Simulation summary

Within GGA-PBEsol, Cs2KLaI6 (space group Fm-3m) is found to have a maximum phonon frequency at Γ (simulation cell) of 150.8 cm-1.
Within GGA-PBEsol, HfZrNiS4 (space group Cm) is found to have a cell volume per atom of 18 Å³/atom.
Within GFN1-xTB (tight binding), tungsten (W) (space group No. 229) is found to have a cell volume per atom of 17 Å³/atom. Experiment gives it a volume of 15.85 Å³/atom (diffraction).
Within GGA-PBEsol, Ag2InSnSb2 (space group No. 160) ([0001] axis strained by -2.25%, remaining dimensions unchanged) is found to have a theoretical band gap Eg of 0.0 eV.
MgWS4 (space group No. 13) (-3% biaxial strain parallel to (100)) was studied in GGA-PBEsol, where its lowest Γ-point phonon frequency excluding acoustic modes (imaginary reported as negative) equals 17.31 cm-1.
ordered Hf0.5Zr1.5Cu (space group No. 99) (cell parameters taken from HfZr3Au2) was studied in PET-OMAD-S (machine-learned potential) (remark: without LO-TO splitting), where its highest optical phonon frequency at Γ equals 168 cm-1.
Fe7CoN2 (space group No. 139) was studied in PET-OMat-S (machine-learned potential), where its heat of formation equals -0.1 eV/atom.
Within GGA-PBEsol, TiNbMoCu5 (space group P4/mmm) is found to have a single-crystal elastic constant C33 of 223.6 GPa, a single-crystal elastic constant C44 of 106.0 GPa, a ν_VRH of 0.344, an isotropic aggregate VP of 5.499 km/s, a polycrystalline shear wave velocity of 2.680 km/s and an elastic-constant Debye temperature TD of 379.5 K.
Within GFN1-xTB (tight binding), 3R-MoSe2 (space group R3m) (-1.2% biaxial strain in the (0001) plane) (remark: doubtful: it relaxed to a cell whose proportions differ from the given one's by over 8%) is found to have a cell volume per atom of 20 Å³/atom.
zinc-blende beryllium sulfide (+2% biaxial strain parallel to (110), zero out-of-plane strain) was studied in r2SCAN+D3(BJ)-ATM, where its strain energy per atom equals 8.634 meV/atom and its average in-plane stress (tensile positive) equals 4.656 GPa.
YZrB4 (space group No. 191) was studied in HSE12, where its N(E) within ~0.2 eV of EF equals 0.180 states/eV per atom, its Hill shear modulus equals 220.2 GPa, its polycrystalline Young's modulus (Hill) equals 490.1 GPa, its single-crystal elastic constant C11 equals 521.6 GPa, its single-crystal elastic constant C12 equals 37.59 GPa and its single-crystal elastic constant C13 equals 88.93 GPa.
CaAg5In (space group No. 119) was studied in GGA-PBEsol, where its cell volume per atom equals 20 Å³/atom.